post-perovskite MgSiO₃
functional: DFT (PBEsol)
remark: without LO-TO splitting
top zone-centre optical mode: 803 cm⁻¹
experiment: MgSiO3 (R-3): highest zone-centre phonon = 802 cm⁻¹ (powder, 293 K, Raman spectroscopy)

Ga₂PSb (space group Cm, #8)
functional: PBEsol+D3(BJ)
cell volume per atom: 24 Å^3/atom

AgPS (space group Pnma, #62), at 3 GPa
functional: DFT (LDA)
cell volume per atom: 19 Å^3/atom

ZrS₃ (space group P2₁/m, #11), uniaxial strain ε = +2.25% along [100]
functional: LC-ωPBE
computed electronic band gap: 6.8 eV
experiment: unstrained ZrS3 (P21/m): band gap = 1.91 eV

Al₃AuRu₂ (space group P4/mmm, #123)
functional: hybrid DFT (HSE06)
remark: doubtful: it includes the strain energy of another functional's geometry
formation energy per atom: -0.8 eV atom⁻¹

Hg₃MgS₂Te₂ (space group Amm2, #38)
functional: PET-OMAD-S (machine-learned potential)
G_Hill: 9.85 GPa
Hill Young's modulus EH: 27.58 GPa
ν (Hill average): 0.400
longitudinal sound speed in the polycrystalline material: 2.969 km/s
polycrystalline transverse sound velocity: 1.210 km/s
ΘD (elastic): 132.5 K

In₃AgAs₂S₂ (space group P4̄m2, #115)
functional: hybrid DFT (HSE06)
cell volume per atom: 27 Å^3/atom

SrBa₂As₂O₈ (space group R3̄m, #166)
functional: WC
remark: doubtful: it includes the strain energy of another functional's geometry
formation energy per atom: -2.3 eV atom⁻¹